DFT results

Within optB86b-vdW, a neutral Va_Ti center in Al4Co2TaTi in No. 25 (32-atom supercell, elemental reference states) (remark: doubtful: it includes the strain energy of another functional's geometry) is found to have an energy of formation of 3.27 eV.

Within PBEsol, a neutral In vacancy in YNi4In in F-43m (24-atom cell, from the pure elements) is found to have an energy of formation of 1.66 eV.

Within HSE06, InTi3S6 in No. 148 is found to have a calculated energy band gap of 0.00 eV.

Within LDA, a Pd_Cu center (10-fold site) in Al5Cu3Ir2 in No. 12 (1/12 substitution) is found to have a density of states N(E) averaged over approximately EF ± 0.4 eV of 0.304 states/eV per atom.

Within DD-PBE0, a Nb_Ge center in rutile germanium dioxide in No. 136 (1/8 substitution) is found to have a calculated max. energy gap near EF of 2.139 eV, a calculated occupied-unoccupied gap of 1.966 eV, a cell spin magnetic moment of 1 Bohr magnetons and a highest spin moment of any atom of 0.548 Bohr magnetons. When undoped GeO2 (rutile, P42/mnm) is measured, the band gap is 4.68 eV (10 K, optical absorption).

Within PBEsol, CuTaTi in No. 129 (remark: without LO-TO splitting) is found to have an ω_max(Γ) of 259 cm^-1.

Within r2SCAN, a (11-20) slab of LuLi2KSb2 in No. 164 (6.9 Å thick layer) is found to have a surface energy of 0.53 J/m².

Within MACE-MPA-0 (machine-learned potential), a Hg_In center (site 1 of 3) in Al3GaIn3P7 in No. 160 (1/9 substitution) is found to have a substitutional energy of 0.88 eV.

Ti7Co6 in R-3m was studied in HSE06, where its density of states N(E) averaged over approximately EF ± 0.4 eV equals 0.719 states/eV per atom.

A (1 0 0) slab of Mo10W in No. 12 (4.8 Å thick layer) was studied in HSE06, where its electron work function equals 4.21 eV.

Within r2SCAN+SOC, a neutral Va_Nb center in SnCuNb2 in No. 123 (32-atom host supercell) is found to have a density of states N(E) averaged over approximately EF ± 0.4 eV of 0.505 states/eV per atom.

An I_Te center in Be2SeTe in No. 122 (1/16 substitution) was studied in r2SCAN+rVV10 (remark: doubtful: it includes the strain energy of another functional's geometry), where its substitutional energy equals 1.74 eV.

TiPdGe in P-62m was studied in PBEsol, where its mean atomic volume equals 15.2 Å3/atom. Experiment gives it a volume of 15.52 Å³/atom (293 K, diffraction).

A neutral Va_Mg center in RuMgO4 in No. 30 (24-atom supercell, elemental reference states) was studied in HSE06 (remark: doubtful: it includes the strain energy of another functional's geometry), where its energy of formation equals 6.53 eV.

Within r2SCAN-L, a neutral Va_Nb center (site 2 of 4) in Cr3WNb4N4 in No. 99 (48-atom host supercell) is found to have a density of states N(E) averaged over approximately EF ± 0.4 eV of 0.418 states/eV per atom.

Within HSE06, In2IrO6 in No. 58 (remark: doubtful: the run may have ended in a false, metastable or unconverged electronic or spin state) is found to have a density of states N(E) averaged over approximately EF ± 0.4 eV of 0.197 states/eV per atom.

Within HSE12, HgCd3S2Se2 in No. 160 is found to have a calculated minimum direct band gap of 1.415 eV and a reciprocal of the direction-averaged inverse hole effective mass of 0.290 m₀.

Within r2SCAN+SOC, the (10-10) surface of RhAl2 in P-62m (6.1 Å film) is found to have a surface energy of 1.81 J/m².

The (100) surface of RbSr2BiO5 in Immm (6.3 Å film) was studied in HSE06, where its calculated energy band gap equals 2.55 eV.

BiY4Te3 in No. 139 was studied in HSE06, where its density of states N(E) averaged over approximately EF ± 0.2 eV equals 0.448 states/eV per atom.

Within LDA, Ca substituting for In in Bi2Te3-type In2Te3 in R-3m (1 in 14) (remark: doubtful: the cells may differ in a second way, such as a distortion that only some of them made, so their differences needn't come from the stated change) is found to have a density of states N(E) averaged over approximately EF ± 0.4 eV of 0.391 states/eV per atom.

Within r2SCAN, a Ta_Cu center in delafossite copper aluminum oxide in No. 166 (Ta doping level: 11.1%) (remark: doubtful) is found to have a highest spin moment of any atom of 0.580 Bohr magnetons.

FeTi3N in No. 63 was studied in optPBE-vdW (remark: doubtful: it includes the strain energy of another functional's geometry), where its formation energy equals -0.96 eV per atom.

Within r2SCAN, a (1 1 0) slab of RbPS3 in No. 71 (10.7 Å thick layer) is found to have a CBM depth below vacuum of 3.14 eV.